Computed values

## monoclinic thallium hafnium bromide (Tl2HfBr6) (space group C2/m, monoclinic)
DFT-HSE06 results
calculated energy band gap: 4.03 eV

## tetragonal Mg2Zr2Ag intermetallic (space group I4/mmm, tetragonal)
DFT-HSE06 results
volume per atom: 21.3 Å^3/atom

## L21 TiRu2Si
HSEsol results
calculated energy band gap: 0.71 eV
lab value: band gap = 0.24 eV (polycrystal)

## cubic AgBa2ReO6 (silver barium rhenium oxide) (space group Fm-3m, cubic)
MACE-MPA-0+D3(BJ) (machine-learned potential) results
longitudinal acoustic velocity (polycrystalline average): 4.323 km/s
polycrystalline transverse sound velocity: 1.897 km/s
θD from elastic constants: 256.9 K

## tetragonal TiVAl2 intermetallic (space group I4/mmm, tetragonal)
DFT-HSE06 results
remark: without LO-TO splitting
maximum zone-center phonon frequency (no LO-TO splitting): 335 cm⁻¹

## hexagonal LiVTe2 (lithium vanadium telluride) (space group P6_3/mmc, hexagonal)
MS2 results
calculated smallest direct gap: 0.498 eV

## zinc-blende gallium antimonide (space group F-43m, cubic), at a pressure of 4.5 GPa
DFT-HSE06 results
calculated energy band gap: 1.23 eV
lab value: GaSb (F-43m) at ambient pressure: band gap = 0.73 eV (298 K)

## GeGaAsSe (space group P3m1)
r2SCAN+D3(BJ) results
E_form: -0.35 eV per atom

## monoclinic Ca2Ti2SnSiO10 (space group C2, monoclinic), under biaxial strain of +2.25% in the (010) plane
DFT-HSE06 results
calculated energy band gap: 4.33 eV

## orthorhombic cobalt phosphosulfide (CoPS) (space group Pmn2_1, orthorhombic), uniaxial strain ε = -1% along [100]
DFT-PBEsol results
volume per atom: 13.0 Å^3/atom

## monoclinic BiSbV2O8 (space group P2, monoclinic)
DFT-PBEsol results
average electron effective mass: 1.20 mₑ

## epsilon-Bi2O3 (space group Pccn), +3% biaxial strain in the (100) plane, other dimensions held
DFT-HSE06 results
calculated smallest direct gap: 3.307 eV
ΔE vs. the undeformed cell: 9.427 meV per atom
mean biaxial stress (tension positive): 2.401 GPa
lab value: unstrained Bi2O3 (β, tetragonal, P-421c): band gap = 2.58 eV

## tetragonal titanium(IV) sulfide (TiS2) (space group P4_2/mnm, tetragonal)
LDA+U results
mean density of states in a window of roughly ±0.2 eV centred on EF: 0.071 states/eV per atom

## Pb5S3Se2 (space group C2/m)
r2SCAN+rVV10 results
volume per atom: 27.2 Å^3/atom

## NaYS2 (space group R-3m)
Hartree-Fock results
calculated energy band gap: 9.70 eV
lab value: NaYS2 (R-3m): band gap = 4.01 eV (doped, band edge in photoluminescence excitation)

## ZrTiO4 (space group C2), +1.5% biaxial strain in the (001) plane
evGW0@PBEsol results
calculated smallest direct gap: 5.596 eV
lab value: unstrained ZrTiO4 (alloy, Pbcn): band gap = 3.65 eV (diffuse reflectance at room temperature)

## rhombohedral Ba2AsCl (space group R-3m, rhombohedral), using the Ba2PCl cell parameters
DFT-PBEsol results
mean distance to the closest neighbouring atom: 3.203 Å
avg. NN distance at the As site (6 neighbors): 3.167 Å

## orthorhombic ReOs intermetallic (space group Pmma, orthorhombic)
DFT-HSE06 results
calculated energy band gap: 0.00 eV

## monoclinic GeSiN2O (space group Cm, monoclinic), under biaxial strain of +1.5% in the (001) plane
DFT-r2SCAN results
ΔE vs. the undeformed cell: 4.712 meV per atom
mean biaxial stress (tension positive): 4.157 GPa

## B3PAsSb (space group P3m1), +0.8% uniaxial strain along [0001]
PBEsol on HSE06 bands + spin-orbit coupling results
directionally averaged electron mobility at room temperature: 855.3 cm2/V·s
μe along the stress axis at room temperature: 887.3 cm2/V·s
average electron mobility perpendicular to the stress at room temperature: 839.3 cm2/V·s
300 K hole mobility μp, avg. over crystal directions: 2140 cm2/V·s
longitudinal hole mobility μh (along the stress, T = 300 K): 706.6 cm2/V·s
average μh normal to the stress axis at room temperature: 2857 cm2/V·s

## B20 manganese monogermanide
DFT-r2SCAN results
remark: without LO-TO splitting
maximum zone-center phonon frequency (no LO-TO splitting): 285 cm⁻¹

## HfCuIn (space group P63/mmc)
DFT-HSE06 results
remark: doubtful: it includes the strain energy of another functional's geometry
E_form: -0.18 eV per atom

## cubic YAlF6 (yttrium aluminum fluoride) (space group Fm-3m, cubic)
DFT-HSE06 results
remark: doubtful: it includes the strain energy of another functional's geometry
E_form: -4.06 eV per atom

## δ′-dititanium nitride (space group I4_1/amd, tetragonal), under biaxial strain of +2% in the (001) plane
DFT-r2SCAN results
remark: without LO-TO splitting
maximum zone-center phonon frequency (no LO-TO splitting): 640 cm⁻¹